SnMgSiGeN4 (space group Cm), -1% biaxial strain in the (001) plane by PBEsol → energy relative to the unstrained cell 2.232 meV/atom, mean in-plane stress, positive in tension -2.712 GPa
FePtPd2Ni4 (space group Pmm2), +1% biaxial strain in the (010) plane by PBEsol → longest distance from Pt to its first shell of neighbours 2.750 Å, strain normal to the (010) plane -1.182 %
HfZrTi2Se8 (space group Pmm2, #25), -2% biaxial strain in the (001) plane by r²SCAN (remark: doubtful: the average over energy may be far from the value at the Fermi level itself, and can even change the other way) → density of states within about 0.4 eV of the Fermi level 0.270 states/eV per atom
wurtzite GaP (space group P6_3mc, #186), +2% biaxial strain in the (0001) plane by PBE (remark: doubtful) → static dielectric constant 13; vs expt.: unstrained GaP (zincblende, F-43m): static permittivity 11.1 (298 K)
orthorhombic NiSi (space group Pnma, #62), -2% biaxial strain in the (001) plane by PET-OMAD-S (machine-learned potential) → volume 12 Å³ per atom; vs expt.: unstrained NiSi (Pnma): volume 12.09 Å³/atom (diffraction)
ScInSi2O7 (space group C2, #5), +2% biaxial strain in the (010) plane by PBEsol (remark: doubtful) → hole mass (harmonic mean over directions) 2.279 m_e
Sb2Ge3O9, freestanding sheet, +1% uniaxial strain in its plane, at right angles to a shortest lattice vector by PBEsol → ionization energy 6.4 eV
Zn6S3SeTe2 (space group Pmm2, #25) by Stillinger-Weber (force field) → bulk modulus 88 GPa
dhcp Al, +3% biaxial strain in the (0001) plane by PBEsol → density of states within about 0.2 eV of the Fermi level 0.421 states/eV per atom, mean Fermi velocity 12.72 10⁵ m/s, energy relative to the unstrained cell 13.24 meV/atom, mean in-plane stress, positive in tension 3.178 GPa
RbCr4F13 (space group I-4, #82) by PBE+U → lattice constant a 7.779 Å, lattice constant c 8.707 Å
ordered ZnS0.5Se0.5 (space group P-4m2, #115), +1% biaxial strain in the (001) plane by PBE → theoretical smallest direct gap 1.460 eV
Rh4PbAs (space group R-3m, #166) by PBEsol → density of states within about 0.2 eV of the Fermi level 0.626 states/eV per atom
NbV4Si3 (space group I4/mcm) by PET-OMAD-S (machine-learned potential) → volume 13 Å³ per atom
Sn4S7Se (space group R3m) by PBEsol → volume 24 Å³ per atom
ordered Ga0.5Al1.5O3 (space group Cm, #8) by SevenNet-0 (machine-learned potential) → formation energy -2.8 eV per atom
ordered GaTe0.5Se0.5 (space group R3m, #160) by PBE+D3(BJ) → volume 27 Å³ per atom
Cd2Si2P3I3 (space group Cm) by MS2 → theoretical band gap 0.0 eV
Nb2Mo2CN3 (space group P2/m, #10), +1% uniaxial strain along [010] by PBE → volume 10 Å³ per atom
epsilon-TaN (space group P-62m, #189), -3% biaxial strain in the (0001) plane, other dimensions held by LDA → density of states within about 0.2 eV of the Fermi level 0.086 states/eV per atom, energy relative to the unstrained cell 54.36 meV/atom, mean in-plane stress, positive in tension -28.18 GPa
2H-SiC (space group P63mc), started as wurtzite by PBEsol → volume 11 Å³ per atom; vs expt.: volume 10.34 Å³/atom (diffraction)
Cu2GaAlO4 (space group P-3m1, #164), -0.5% uniaxial strain along [11-20] by PBEsol → mean transverse strain 0.101 %
SrPbSn2O6 (space group P4/mmm) by MACE-MPA-0 (machine-learned potential) → shear modulus (Hill average) 81.79 GPa, Young's modulus (Hill average) 205.5 GPa, elastic constant C11 260.8 GPa, elastic constant C12 80.32 GPa, elastic constant C13 80.14 GPa, elastic constant C33 262.9 GPa
WSeTe, freestanding sheet, +3% uniaxial strain along a shortest lattice vector by PBE → density of states within about 0.2 eV of the Fermi level 0.184 states/eV per atom, energy relative to the unstrained cell 5.597 meV/atom, uniaxial stress, positive in tension 1.907 N/m
TiSiO4 (space group Cmmm, #65), +1.6% biaxial strain in the (001) plane by SevenNet-0 (machine-learned potential) → energy relative to the unstrained cell 5.504 meV/atom, mean in-plane stress, positive in tension 5.762 GPa
In3NPAs (space group P3m1, #156) by PET-OMAD-S (machine-learned potential) → shear modulus (Hill average) 27.48 GPa, Young's modulus (Hill average) 73.06 GPa, elastic constant C11 108.5 GPa, elastic constant C12 49.71 GPa, elastic constant C13 47.71 GPa, elastic constant C33 139.4 GPa
IrNi2Cu2Al5 (space group Cm, #8), +2% biaxial strain in the (001) plane by vdW-DF-cx → density of states within about 0.2 eV of the Fermi level 0.367 states/eV per atom
CdHgZnTe3 (space group Imm2, #44), +3% biaxial strain in the (001) plane by PBEsol+U → theoretical smallest direct gap 0.177 eV
VGe3 (space group Pm-3n, #223), +2.4% uniaxial strain along [111] by SCAN → density of states within about 0.2 eV of the Fermi level 0.521 states/eV per atom, spin polarisation near the Fermi level -6.49 %, largest spin moment on one atom 1.844 μB
ordered Sn0.5Ge0.5O2 (space group Pmn2_1, #31) by rigid-ion Morse (force field) → volume 11 Å³ per atom
HfNbN2 (space group P-3m1, #164) by LAK → theoretical band gap 0.0 eV
CaZrO3 (space group P4mm, #99) by PBE (remark: doubtful) → hole mass (harmonic mean over directions) 1.637 m_e
rocksalt AlSb by PET-MAD-S 1.6 (machine-learned potential) → energy relative to the zinc blende structure 308.0 meV/atom